MgZnW2O8 (P2), at 4 GPa
functional: MACE-MPA-0 (machine-learned potential)
volume per atom: 11.2 Å^3/atom

Al (Im-3m)
functional: DFT-PBEsol
volume per atom: 16.6 Å^3/atom
experiment: Al (Fm-3m): volume = 16.60 Å³/atom (diffraction)

tetragonal ScBa2NbO6 (P4/mmm, No. 123), -1.6% biaxial strain in the (001) plane
functional: DFT-PBE
volume per atom: 14.0 Å^3/atom

cubic LiBF4 (P-43m, No. 215)
functional: DFT-PBE
volume per atom: 10.4 Å^3/atom
experiment: LiBF4 (P3121): volume = 12.67 Å³/atom (200 K, diffraction)

hexagonal Zr5CuPb3 (P6_3/mcm, No. 193), +1% biaxial strain in the (10-10) plane
functional: DFT (r2SCAN)
volume per atom: 22.2 Å^3/atom

YSc2InN4 (I-4m2), +1.6% uniaxial strain along [110]
functional: DFT-PBEsol
volume per atom: 12.5 Å^3/atom

cubic KPb2O6I (Fm-3m, No. 225)
functional: DFT-PBE
volume per atom: 15.9 Å^3/atom

tetragonal V2Se5 (I4/mmm, No. 139)
functional: SevenNet-0 (machine-learned potential)
volume per atom: 36.9 Å^3/atom

cubic LiMgPdSn (F-43m, No. 216)
functional: MACE-MPA-0 (machine-learned potential)
volume per atom: 17.2 Å^3/atom
experiment: volume = 16.54 Å³/atom (diffraction)

B1 PbS, at 3 GPa
functional: DFT-PBE
volume per atom: 25.7 Å^3/atom
experiment: PbS (Fm-3m) at ambient pressure: volume = 25.91 Å³/atom (150 K, diffraction)

monoclinic GeSi3O8 (C2/m, No. 12)
functional: CHGNet 0.3.0 (machine-learned potential)
volume per atom: 8.4 Å^3/atom

orthorhombic TaNbSe5 (Cmcm, No. 63), at 1 GPa
functional: DFT-PBE
volume per atom: 39.1 Å^3/atom